Calculated properties

| Formula | Space group | Case | Method | Remark | Result | experiment |
|---|---|---|---|---|---|---|
| rhombohedral C1 Cd1 N2 | R-3m, #166 | -0.5% biaxial strain in the (0001) plane | rev-vdW-DF2 | - | average volume per atom 13.4 Å^3/atom | unstrained C1 Cd1 N2 (R-3m): volume 13.10 Å³/atom (diffraction) |
| orthorhombic ordered Zn0.5Hg0.5S | Pmn21, #31 | +1.5% biaxial strain in the (001) plane, other dimensions held | DFT (PBEsol) | - | energy difference ΔE with respect to the unstrained lattice 4.860 meV/atom; average of the two in-plane principal stresses (tension taken as positive) 2.188 GPa | - |
| KSr2O6I | R-3 | +1.5% biaxial strain in the (11-20) plane | SevenNet-l3i5 (machine-learned potential) | doubtful: the cells may differ in a second way, such as a distortion that only some of them made, so their differences needn't come from the stated change | energy difference ΔE with respect to the unstrained lattice 1.932 meV/atom; average of the two in-plane principal stresses (tension taken as positive) 0.792 GPa | - |
| Hf2Ru | P4/mmm | - | HISS | - | calculated band-gap energy 0.00 eV | - |
| ScAuAg2 | I4/mmm | - | rSCAN | - | average volume per atom 17.9 Å^3/atom | - |
| CaPr2S3 | P-3m1 | - | HSE03 | - | calculated band-gap energy 0.00 eV | - |
| orthorhombic Nb1 Si1 Ta1 | Fmmm, #69 | - | HISS+SOC | without LO-TO splitting | highest phonon wavenumber at q = 0 (without LO–TO splitting) 442 1/cm | - |
| trigonal Pd1 Ru1 | P-3m1, #164 | - | MS-B86bl | - | average volume per atom 14.1 Å^3/atom | - |
| tetragonal Al1 Hf1 V1 | P4/nmm, #129 | on the lattice of HfVGa | r2SCAN meta-GGA | - | ρ × λ parallel to the c axis 16.91 10⁻¹⁶ Ω m² | - |
| In2Al4AsPSb4 | Cm | - | HSE06 hybrid DFT | - | calculated band-gap energy 0.38 eV | - |
| triclinic Hf1 Pb1 Se3 | P-1, #2 | - | DFT (PBEsol) | - | G_VRH 14.09 GPa; polycrystalline Young's modulus (Hill) 36.21 GPa; Poisson's ratio (Hill) 0.285; isotropic aggregate VP 2.473 km s⁻¹; S-wave velocity of the polycrystalline material 1.357 km s⁻¹; ΘD (elastic) 150.1 K | - |
| fluorite-type LuH2 | - | - | AM05 | - | average volume per atom 10.2 Å^3/atom | volume 10.62 Å³/atom (diffraction) |